Computed values

1. CaMg$_2$As$_2$ [P$\bar{3}$m1, #164]: r²SCAN+rVV10 magnetic moment 0.00 μB per atom
2. Li7Zn5Sc3S13 [P3m1]: DFT-r2SCAN density 3.05 g/cm³, energy above competing phases 43 meV/atom, cohesive energy 3.96 eV/atom
3. NaLiGeO$_3$ [P2$_1$, #4]: DFT-r2SCAN density 3.46 g/cm³, energy above competing phases 6 meV/atom, cohesive energy 4.54 eV/atom
4. CuMgScS$_3$ [P6$_3$mc, #186]: r²SCAN+rVV10 density 3.51 g/cm³, cohesive energy 4.75 eV/atom
5. U2O4BrCl3 [C2/m]: r²SCAN+U formation energy -2.44 eV per atom
6. cubic BaF2 [Fm-3m]: r²SCAN+rVV10 volume 19.5 Å³ per atom; vs experiment: volume = 19.86 Å³/atom (diffraction)
7. iron(III) oxyfluoride [Pmn2$_1$, #31]: DFT-r2SCAN volume 10.9 Å³ per atom
8. nickel(II) antimonate [P4$_2$/mnm, #136]: r²SCAN+U volume 11.2 Å³ per atom
9. lithium selenoindate [R$\bar{3}$m, #166]: DFT-HSE06 theoretical least direct gap 1.90 eV, density 5.40 g/cm³, energy above competing phases 91 meV/atom; vs experiment: LiInSe2 (Pna21): band gap = 2.83 eV (300 K, UV-vis-NIR transmission); LiInSe2 (orthorhombic, Pna21): density = 4.47 g/cm³
10. ScMnBi$_2$ [Pmma, #51]: DFT-r2SCAN largest atomic moment 4.22 μB, magnetisation 0.45 T, size of the spin polarisation at Fermi level 75 %, lead of parallel spins over the best other order 44 meV per magnetic atom
11. FeTcI$_6$ [Pm, #6]: r²SCAN+rVV10 magnetic moment 0.00 μB per atom
12. KMn$_4$AsSe$_3$ [I$\bar{4}$m2, #119]: DFT-r2SCAN largest atomic moment 4.02 μB, magnetisation 0.00 T, lead of parallel spins over the best other order -429.3 meV per magnetic atom
13. Fe$_3$Co [P4/mmm, #123], transition: Curie: PBE force theorem, Monte Carlo Curie temperature by the force theorem 1646 K
14. Na4Co2Ge3O10 [C2/m]: r²SCAN+U magnetic moment 0.00 μB per atom
15. Sc$_3$RuIn$_2$ [P$\bar{3}$m1, #164], spin-paired calculation: DFT-r2SCAN bulk modulus 99 GPa
16. hexagonal gadolinium oxysulphide: DFT-r2SCAN density 7.33 g/cm³, energy above competing phases -119 meV/atom, cohesive energy 6.76 eV/atom; vs experiment: density = 7.3 g/cm³ (Tb-activated phosphor)
17. Sc$_8$Ni$_5$Si$_7$ [Amm2, #38]: DFT-PBE volume 16.2 Å³ per atom
18. KFe2S2 [I4/mmm]: DFT (LDA) density 4.51 g/cm³, states at Fermi level 0.32 per eV per atom
19. AgMnO3 [R-3]: DFT-r2SCAN volume 11.2 Å³ per atom
20. LiTiTe$_2$ [R3m, #160]: r²SCAN+rVV10 formation energy -0.94 eV per atom
21. OsBe$_2$B$_2$ [Imm2, #44]: DFT-PBE formation energy -0.07 eV per atom
22. KNiBr$_3$ [P6$_3$/mmc, #194]: r²SCAN+rVV10 formation energy -1.19 eV per atom
23. RbZnP [P6$_3$/mmc, #194], gap: HSE06, wavelength: 589, thickness: 500: r²SCAN with independent particles and HSE06's gap, at long wavelengths long-wave refractive index by independent particles 2.62, long-wave birefringence by independent particles 0.672
24. ThOI [P4/nmm, #129]: r²SCAN+rVV10 largest atomic moment 0.25 μB, magnetisation 0.14 T, size of the spin polarisation at Fermi level 66 %, lead of parallel spins over the best other order 6 meV per magnetic atom